Simulation summary

Compound & Space group & Case & Functional & Remark & Result & measured \\
\hline
monoclinic KRbS$_5$ & Cm, No. 8 & - & PBEsol & - & density 2.283 g/cc; mean nearest-neighbor separation 2.394 Å; unit-cell parameter a 9.502 Å; lattice constant b 8.484 Å; c-axis lattice parameter 5.948 Å; lattice parameter β (conventional cell) 120.2 deg & - \\
NaHO & P4/nmm & - & SevenNet-l3i5+D3(BJ) (machine-learned potential) & - & volume 10.2 Å^3/atom & NaHO (P21/m): volume 10.98 Å³/atom (diffraction) \\
C4H8N10O8 & P-1 & - & rVV10 & - & calculated E$_g$^dir 2.567 eV & - \\
tetragonal AlCu$_2$Nb & P4/mmm, No. 123 & - & PBEsol & - & bulk elastic modulus 160 GPa & - \\
trigonal CoRh$_5$ & P$\bar{3}$m1, No. 164 & under biaxial strain of +1% in the (0001) plane, other dimensions fixed & HSE06 & - & calculated VBM–CBM gap 0.00 eV & - \\
monoclinic Ti$_4$B$_2$SnPb & P2/m, No. 10 & - & PBEsol & without LO-TO splitting & highest optical phonon frequency at Γ 650 cm^-1 & - \\
monoclinic Ti$_3$Se$_4$ & C2/m, No. 12 & uniaxially strained by +1.5% along [001] & PBEsol & - & DOS within ~0.2 eV of E$_F$ 0.805 states/eV per atom; largest on-site spin moment 0.000 μB; strain energy per atom 0.837 meV per atom; uniaxial stress (tension positive) 1.163 GPa & - \\
Li3AcAs2 & P-3m1 & - & r2SCAN & - & calculated E$_g$^dir 1.298 eV & - \\